Computed values

[PET-MAD-S 1.6 (machine-learned potential)] SnZnSe₂ (R3̄m, No. 166) (remark: without LO-TO splitting): maximum zone-center phonon frequency (no LO-TO splitting) = 163 cm⁻¹
[MACE-MPA-0 (machine-learned potential)] Cs₂AuInI₆ (Pmn2₁, No. 31) (remark: without LO-TO splitting): maximum zone-center phonon frequency (no LO-TO splitting) = 175 cm⁻¹
[PET-OMat-S+D3(BJ) (machine-learned potential)] InGa3TeSe3 (P3m1), +2% uniaxial strain along [11-20] (remark: without LO-TO splitting): maximum zone-center phonon frequency (no LO-TO splitting) = 284 cm⁻¹
[PET-OMAD-S (machine-learned potential)] AgAl (P2₁3, No. 198) (remark: without LO-TO splitting): maximum zone-center phonon frequency (no LO-TO splitting) = 286 cm⁻¹
[MACE-MPA-0 (machine-learned potential)] 4H-elemental silver (P6₃/mmc, No. 194), [11̄00] axis strained uniaxially by +0.75% (remark: without LO-TO splitting): maximum zone-center phonon frequency (no LO-TO splitting) = 146 cm⁻¹
[SevenNet-0 (machine-learned potential)] SnZnTeSe (R3m, No. 160) (remark: without LO-TO splitting): maximum zone-center phonon frequency (no LO-TO splitting) = 191 cm⁻¹
[PET-OMat-S (machine-learned potential)] Fe2CoNi (P4mm) (remark: without LO-TO splitting): maximum zone-center phonon frequency (no LO-TO splitting) = 257 cm⁻¹
[PET-OMAD-S (machine-learned potential)] GaCuS₂ (P3m1, No. 156) (remark: without LO-TO splitting): maximum zone-center phonon frequency (no LO-TO splitting) = 378 cm⁻¹ [experiment: GaCuS2 (chalcopyrite, I-42d): highest zone-centre phonon 372 cm⁻¹ (Raman spectroscopy)]
[PET-OMat-S (machine-learned potential)] Mn₂SbCd (P6̄m2, No. 187) (remark: without LO-TO splitting): maximum zone-center phonon frequency (no LO-TO splitting) = 200 cm⁻¹
[PET-OMat-S (machine-learned potential)] Ni₅Zn₄Ga (P4/m, No. 83) (remark: without LO-TO splitting): maximum zone-center phonon frequency (no LO-TO splitting) = 245 cm⁻¹
[DFT (PBEsol)] LiGaSiO₄ (C2/m, No. 12), at 8 gigapascals (remark: without LO-TO splitting): maximum zone-center phonon frequency (no LO-TO splitting) = 1010 cm⁻¹
[MACE-MPA-0+D3(BJ) (machine-learned potential)] In3GaSe2S2 (R3m) (remark: without LO-TO splitting): maximum zone-center phonon frequency (no LO-TO splitting) = 286 cm⁻¹